Calculated properties

PBEsol gives In$_{3}$Ga$_{4}$P$_{6}$As (Cm) (-0.75% (100) biaxial strain) a mean atomic volume of 22.4 Å3/atom. r2SCAN predicts that AlGaN$_{2}$ (P3m1) (-2.4% axial strain in the [11$\bar{2}$0] direction) has a mean atomic volume of 10.8 Å3/atom. r2SCAN+rVV10 predicts that Sc2Bi2TeSe (P4mm) (-1% biaxial strain in the (100) plane) has a mean atomic volume of 25.6 Å3/atom. HSE06+D3 gives C$_{6}$H$_{7}$N$_{3}$OS (P2$_{1}$/c) (at 4 GPa) a mean atomic volume of 8.7 Å3/atom. Experimentally, C6H7N3OS (P21/c) at ambient pressure has a volume of 10.88 Å³/atom (293 K, diffraction).